Calculated properties

Calculations on Li<sub>4</sub>HgSb<sub>2</sub> in R-3m, rhombohedral with r2SCAN yield a formation energy per atom of -0.54 eV atom⁻¹.

With AK13, we obtain for NbNO in C2/m, monoclinic an average ε<sub>∞</sub> of 8.178 and a polarization-averaged long-wavelength refractive index of 2.860.

With optB88-vdW, we obtain for ZrTi3C2S2 in P3m1 a volume per atom of 13.3 A^3/atom.

Calculations on NiSnF<sub>6</sub> in R-3, rhombohedral with r2SCAN (remark: without LO-TO splitting) yield a highest-frequency Γ mode without LO–TO splitting of 612 cm^-1.

Calculations on CoPt<sub>4</sub>Ni in P4/mmm, tetragonal with PBEsol+SOC yield a magnetic moment per atom of 0.60 μB/atom.

With vdW-DF-cx, we obtain for Lu<sub>6</sub>CoRhNi<sub>4</sub> in I4/mmm, tetragonal (remark: doubtful: it includes the strain energy of another functional's geometry) a formation energy per atom of -0.50 eV atom⁻¹.

Calculations on zirconium(IV) selenide in R-3m, rhombohedral (+0.75% biaxial strain in the (0001) plane) with LDA yield a strain energy per atom of 1.032 meV/atom and a mean biaxial stress (tension positive) of 0.936 GPa.

Calculations on ZrFe<sub>4</sub>Au in F-43m, cubic with LDA yield a calculated energy band gap of 0.00 eV.

Calculations on V3S2 in I4/mmm with optB88-vdW yield a calculated energy band gap of 0.00 eV.

Experiment gives GaP (P63mc) a = 3.839, c = 6.34 Å (nanostructure, powder X-ray diffraction). Experiment gives GaP (cubic, F-43m) a density of 4.138 g/cm³ (300 K). With r2SCAN, we obtain for 2H-gallium monophosphide an a of 3.840 angstrom, a c of 6.335 angstrom, a theoretical density of 4.134 g/cm3, a ⟨d<sub>NN</sub>⟩ of 2.357 angstrom, a min. P–1NN distance of 2.357 angstrom and a longest P–X distance (X = first-shell neighbor) of 2.367 angstrom.

Calculations on Ta<sub>3</sub>Nb<sub>2</sub>Zn in P4/mmm, tetragonal with PBEsol yield a volume per atom of 16.9 A^3/atom.

With PBEsol, we obtain for La<sub>4</sub>Au<sub>3</sub>Li in P4/mmm, tetragonal (remark: without LO-TO splitting) a highest-frequency Γ mode without LO–TO splitting of 280 cm^-1.

Calculations on Ga4AlAs3Sb2 in R3m (+1.2% biaxial strain in the (10-10) plane) with PET-OMAD-S+D3(BJ) (machine-learned potential) yield a lowest q = 0 optical phonon frequency ν<sub>opt</sub> (minus sign if imaginary) of 33.63 cm^-1.

Calculations on BaZrSb<sub>2</sub>O<sub>8</sub> in P-3m1, trigonal (on the lattice of BaZrP2O8) with HSE06 (remark: without LO-TO splitting) yield a highest-frequency Γ mode without LO–TO splitting of 1113 cm^-1.

With AM05, we obtain for ScHfTi<sub>4</sub> in P-6, hexagonal a N(E) within ~0.4 eV of E<sub>F</sub> of 1.154 states/eV per atom.

With PET-OMat-S (machine-learned potential), we obtain for Cu<sub>3</sub>PtNi<sub>2</sub> in P3m1, trigonal a VRH shear modulus G of 70.11 GPa, a Young's modulus (Voigt–Reuss–Hill average) of 185.7 GPa, a C<sub>11</sub> of 304.3 GPa, a C<sub>12</sub> of 122.8 GPa, a C<sub>13</sub> of 111.9 GPa and a C<sub>33</sub> of 285.8 GPa.